DFT results

Compound, Space group, Case, Method, Remark, Result, experiment
ZnInF5, C2/c, -, r²SCAN, -, lattice constant a 8.705 Å; b-axis lattice constant 6.498 Å; c-axis length 7.307 Å, -
CaNi2Cu4, I4/mmm, -, r²SCAN, -, lattice constant a 6.224 Å; c-axis length 4.799 Å; density 7.355 g/cc; average nearest-neighbor distance ⟨dNN⟩ 2.459 Å; minimum interatomic distance 2.400 Å, -
cubic antiperovskite Sr3SnO, -, "Y on the Sr site, sublattice concentration 1/21", r²SCAN, -, lattice constant a 5.127 Å; mean dopant-site bond length (CN = 2) 2.302 Å; change in average atomic volume -1.121 %, -
SrAu3Zn2, P6/mmm, -, r²SCAN, -, lattice constant a 5.852 Å; c-axis length 4.069 Å, -
MnRh2In, P4/mmm, "Cd substituting for In, under -1% of biaxial strain in the (001) plane, 1 in 8", PBEsol, -, lattice constant a 3.059 Å; c-axis length 6.273 Å; mean dopant-site bond length (CN = 14) 2.898 Å; change in average atomic volume 0.039 %, -
WTi3Mo2C6, C2/m, -, r²SCAN, -, lattice constant a 10.23 Å; b-axis lattice constant 3.055 Å; c-axis length 8.666 Å; density 8.040 g/cc; average nearest-neighbor distance ⟨dNN⟩ 2.149 Å; β (conventional cell) 115.6 °, -
HfNbCrN3, C2/m, -, PBEsol, not the ground state, lattice constant a 5.362 Å; b-axis lattice constant 9.135 Å; c-axis length 5.331 Å; density 9.859 g/cc; average nearest-neighbor distance ⟨dNN⟩ 2.117 Å; β (conventional cell) 109.5 °, -
BaSr3Sb2O, I4mm, "N substituting for O, 1 in 5", r²SCAN, -, lattice constant a 5.041 Å; c-axis length 17.76 Å; mean dopant-site bond length (CN = 5) 2.534 Å; change in average atomic volume 0.437 %, -
Zr5In, P-62m, "Mo on the Zr site (next to 2 In and 10 Zr), sublattice concentration 1/30", r²SCAN, -, lattice constant a 5.517 Å; c-axis length 5.162 Å; mean dopant-site bond length (CN = 12) 3.113 Å; change in average atomic volume -1.098 %, -
La2CrAl3, P63/mmc, -, r²SCAN, -, lattice constant a 5.842 Å; c-axis length 9.151 Å; density 5.043 g/cc; average nearest-neighbor distance ⟨dNN⟩ 3.002 Å; minimum interatomic distance 2.823 Å, -
Hf4Co7Ge6, Im-3m, "Ir on the Co site (6-fold site), sublattice concentration 1/14", r²SCAN, -, lattice constant a 7.804 Å; mean dopant-site bond length (CN = 6) 2.539 Å; change in average atomic volume 0.942 %, -
Cu3Au-type TaIr3, -, "Ag on the Ir site, sublattice concentration 1/24", r²SCAN, -, lattice constant a 3.905 Å; mean dopant-site bond length (CN = 12) 2.793 Å; change in average atomic volume 0.496 %, -
Ti3Pt3GeSi2, Imm2, "Ta on the Ti site (site 1 of 2), sublattice concentration 1/12", r²SCAN, -, lattice constant a 4.174 Å; b-axis lattice constant 12.52 Å; c-axis length 5.900 Å; mean dopant-site bond length (CN = 4) 2.564 Å; change in average atomic volume 0.430 %, -
Mn2CoAl, F-43m, "Cu on the Co site, doped with 25% copper", r²SCAN, -, lattice constant a 5.986 Å; mean dopant-site bond length (CN = 8) 2.632 Å; change in average atomic volume 4.109 %, -
Ge8S3SeTe4, P1, -, PBEsol, -, lattice constant a 3.976 Å; b-axis lattice constant 9.102 Å; c-axis length 10.99 Å, -
Ta4TiC5, R-3m, "Si on the C site (site 2 of 3), sublattice concentration 1/20", r²SCAN, -, lattice constant a 3.168 Å; c-axis length 38.71 Å; mean dopant-site bond length (CN = 6) 2.409 Å; change in average atomic volume 2.586 %, -
Cu2ZnSnS4, I-4, "Si substituting for Sn, 12.5% Si", HSE06, -, lattice constant a 5.437 Å; c-axis length 10.82 Å; mean dopant-site bond length (CN = 4) 2.161 Å; change in average atomic volume -1.125 %, -
CsNa5Bi2, P3m1, -, PBEsol, -, lattice constant a 5.448 Å; c-axis length 11.30 Å, -
NaH2I, P2_1/m, "Te on the I site, sublattice concentration 1/8", r2SCAN+D3(BJ), -, lattice constant a 4.432 Å; b-axis lattice constant 4.458 Å; c-axis length 9.420 Å; mean dopant-site bond length (CN = 5) 3.202 Å; change in average atomic volume 0.827 %, -
Na2BiSbTe4, P2/m, -, r²SCAN, -, lattice constant a 7.696 Å; b-axis lattice constant 4.447 Å; c-axis length 8.001 Å, -
Pb4Cd2Sn2AsTe7, Cm, well-separated dopants, PBEsol, -, lattice constant a 17.48 Å; b-axis lattice constant 8.748 Å; c-axis length 12.60 Å; minimum distance between the two arsenic atoms 7.679 Å, -
InAlN2, Pm, -, r²SCAN, -, lattice constant a 7.864 Å; b-axis lattice constant 3.297 Å; c-axis length 7.930 Å, -
LiHZnCO4, Pmn2_1, "S on the O site (site 3 of 4), sublattice concentration 1/16", HSE06, -, lattice constant a 3.354 Å; b-axis lattice constant 5.464 Å; c-axis length 9.670 Å; mean nearest-neighbor distance dNN of the dopant site 1.721 Å; change in average atomic volume 4.505 %, -
La2AgCu3, Fmmm, -, r²SCAN, -, lattice constant a 7.758 Å; b-axis lattice constant 8.834 Å; c-axis length 15.27 Å, -
YVO3, Pnma, "Br on the O site (4-fold site), sublattice concentration 1/24", r²SCAN, -, lattice constant a 5.593 Å; b-axis lattice constant 7.866 Å; c-axis length 5.329 Å; mean dopant-site bond length (CN = 4) 2.519 Å; change in average atomic volume 4.443 %, -
Zr4NiGe, I422, "As on the Ge site, sublattice concentration 1/4", r²SCAN, -, lattice constant a 6.513 Å; c-axis length 5.439 Å; mean dopant-site bond length (CN = 10) 2.790 Å; change in average atomic volume -0.190 %, -
InGa5As6, P-4m2, "Si on the Ga site (site 3 of 3), sublattice concentration 1/20", r²SCAN, -, lattice constant a 4.066 Å; c-axis length 17.22 Å; mean dopant-site bond length (CN = 4) 2.406 Å; change in average atomic volume 0.316 %, -
ScZr2Fe, Pnma, -, r²SCAN, -, lattice constant a 6.312 Å; b-axis lattice constant 8.907 Å; c-axis length 5.720 Å, -
pyrochlore-type Sc2Si2O7, -, -, r²SCAN, -, lattice constant a 9.301 Å, "a = 9.287 Å (powder, X-ray diffraction)"
lautite (CuAsS), Pnma, "Pb on the As site, sublattice concentration 1/16", r²SCAN, -, lattice constant a 11.37 Å; b-axis lattice constant 3.795 Å; c-axis length 5.425 Å; mean dopant-site bond length (CN = 4) 2.704 Å; change in average atomic volume 1.241 %, -
Mg3NiAu2, P4/mmm, -, r²SCAN, -, lattice constant a 3.175 Å; c-axis length 9.634 Å; density 8.985 g/cc; average nearest-neighbor distance ⟨dNN⟩ 2.735 Å; mean nearest-neighbour (NN) distance of nickel for a coordination number of 8 2.669 Å, -
AgCu3Al3, R3m, "Sn on the Al site (next to 3 Ag and 9 Al), doped with 8.33% tin", r²SCAN, -, lattice constant a 2.778 Å; c-axis length 45.80 Å; mean dopant-site bond length (CN = 12) 2.874 Å; change in average atomic volume 2.563 %, -